DFT results

Compound & Space group & Case & experiment & Method & Remark & Result \\
\hline
trigonal B1 In1 P2 & P3m1 & on the lattice of GaBP2 & - & DFT-PBEsol & - & average distance from each atom to its closest neighbor 2.042 Å; mean In-site bond distance (CN = 4) 2.350 Å \\
tetragonal tin tungsten oxide (SnWO5) & I4mm & at 6 GPa & - & rSCAN & - & calculated band gap 2.55 eV \\
tetragonal cupric oxide & P42/mnm & - & CuO (monoclinic (tenorite), C2/c): highest zone-centre phonon 625 cm⁻¹ (powder, 300 K, Raman spectroscopy) & DFT-PBEsol & without LO-TO splitting & highest-frequency Γ mode without LO–TO splitting 540 cm-1 \\
FeVO3 & R3c & +3% biaxial strain in the (0001) plane & - & DFT-r2SCAN & doubtful & energy relative to the unstrained structure 19.02 meV per atom \\
HfZrTi2O8 & I-4 & +0.5% biaxial strain in the (001) plane & - & DFT-PBE & - & volume per atom 11.0 Å³/atom \\
tetragonal Tc-Al compound Tc2Al & I4/mmm & -1.5% uniaxial strain along [001] & - & PET-OMAD-S (machine-learned potential) & without LO-TO splitting & highest-frequency Γ mode without LO–TO splitting 356 cm-1 \\
epsilon-titanium hydride & I4/mmm & - & formation enthalpy -144.3 kJ/mol (298.15 K) & DFT-PBE & - & heat of formation -0.49 eV/atom \\
tetragonal BaTiO3 & P4mm & - & volume 12.85 Å³/atom (diffraction) & DFT-PBE & - & volume per atom 13.4 Å³/atom \\
tetragonal Li-Zn compound LiZn & P42/mmc & - & - & DFT-PBE & - & D(E) averaged from about 0.4 eV below to about 0.4 eV above EF 0.306 states/eV per atom \\
rhombohedral copper cadmium selenide (CuCdSe2) & R3m & - & - & r²SCAN+rVV10 & - & D(E) averaged from about 0.2 eV below to about 0.2 eV above EF 0.566 states/eV per atom; mean magnitude of the group velocity on the Fermi surface 4.058 10⁵ m/s \\
monoclinic As2 Ga5 In2 Sb5 & Cm & +0.5% biaxial strain in the (100) plane & - & DFT-PBEsol & - & a 18.67 Å; unit cell dimension b 4.338 Å; lattice parameter c 10.63 Å; theoretical density 5.554 g/cm3; average distance from each atom to its closest neighbor 2.588 Å; shortest Ga–neighbor distance in the first coordination shell 2.481 Å \\
hexagonal tungsten mononitride & P63/mmc & - & - & DFT-PBE & - & D(E) averaged from about 0.2 eV below to about 0.2 eV above EF 0.327 states/eV per atom; relative energy E_rel (reference: I4/mmm structure) -101.7 meV per atom \\
SiGe & Pmna & +4.5% shear strain between [100] and [010] & Si0.5Ge0.5 (diamond-type random alloy, Fd-3m): highest zone-centre phonon 490 cm⁻¹ (film, 300 K, Raman scattering) & GFN1-xTB (tight binding) & without LO-TO splitting & highest-frequency Γ mode without LO–TO splitting 436 cm-1 \\
monoclinic Ge2 Hf1 N4 & Pm & - & - & DFT-PBEsol & - & theoretical density 6.623 g/cm3; average distance from each atom to its closest neighbor 1.874 Å; a 8.087 Å; unit cell dimension b 3.192 Å; lattice parameter c 8.174 Å; lattice parameter β (conventional cell) 115.5 ° \\
hexagonal tungsten vanadium nitride (W2V5N7) & P-6m2 & - & - & DFT-r2SCAN & - & volume per atom 9.1 Å³/atom \\
orthorhombic Nb-Ta-Ru-Co compound NbTaRuCo5 & Pmm2 & - & - & DFT-PBEsol & - & volume per atom 12.0 Å³/atom \\
β-tin Si & I41/amd & - & Si (Fd-3m): volume 20.02 Å³/atom (298 K, diffraction) & DFT-PBEsol & - & volume per atom 15.0 Å³/atom \\
ordered W0.5Mo0.5S2 & - & freestanding sheet & - & HSE06@PBE & - & calculated direct band gap 2.276 eV \\
rhombohedral Ni-Pt compound NiPt & R-3m & - & NiPt (disordered, Fm-3m): saturation moment per atom 0.25 μB (disordered, vibrating sample magnetometer) & DFT-PBE & - & net magnetization 0.52 μB per atom \\
SnGe & P63mc & +2.4% biaxial strain in the (11-20) plane & - & DFT-PBE & - & lowest ω_opt(Γ) (< 0 if imaginary) 40.38 cm-1 \\
monoclinic lead titanium tin oxide (Pb3Ti2SnO9) & Cm & - & - & SCAN & doubtful: it includes the strain energy of another functional's geometry & heat of formation -2.25 eV/atom \\
orthorhombic BaBr2 & Pnma & - & - & HSE06@PBE & - & calculated band gap 5.34 eV \\
wurtzite cadmium sulphide & - & +2% biaxial strain in the (0001) plane, other dimensions held & unstrained CdS (greenockite, P63mc): band gap 2.4 eV & DFT-PBEsol & - & calculated direct band gap 1.009 eV \\
α-tungsten(VI) oxide & P4/nmm & - & volume 13.83 Å³/atom (diffraction) & BLYP & - & volume per atom 14.8 Å³/atom \\